Crystal & Space group & Functional & Calculated bandgap energy [eV] & lab value \\
\hline
rubidium germanium iodide & Pna2$_{1}$ & HSE & 1.96 & - \\
NaTlS$_{2}$O$_{6}$ & R3m & HSE & 5.79 & - \\
Ba2InNbO6 & Fm-3m & evGW0 & 5.76 & - \\
scandium oxyfluoride & Imma & HSE & 5.98 & - \\
Cs$_{2}$NiI$_{6}$ & I4/mmm & HSE06 with spin-orbit coupling & 0.75 & - \\
PbGe$_{5}$Te$_{6}$ & P3m1 & r2SCAN+rVV10 & 0.70 & - \\
rhombohedral cesium lead fluoride & - & r²SCAN & 4.10 & - \\
AlRhV2O8 & Cm & HSE & 1.94 & - \\
KCu$_{2}$Se$_{2}$ & I4/mmm & rev-vdW-DF2 & 0.00 & - \\
K$_{4}$H$_{3}$(OH) & Amm2 & HSE & 4.34 & - \\
OsP$_{3}$ & P$\bar{1}$ & r²SCAN & 0.00 & - \\
Ca$_{3}$Pd$_{2}$H$_{7}$ & Immm & r2SCAN+rVV10 & 0.00 & - \\
AgBeAlO3 & R3m & r²SCAN & 2.25 & - \\
TlLuSe$_{2}$ & R$\bar{3}$m & r²SCAN & 1.29 & - \\
Lu$_{2}$NiPd & Fm$\bar{3}$m & r²SCAN & 0.00 & - \\
cotunnite-type PbBr2 & Pnma & HSE06+D3 & 4.08 & band gap 4.1 eV (8 K, two-photon excitation spectroscopy) \\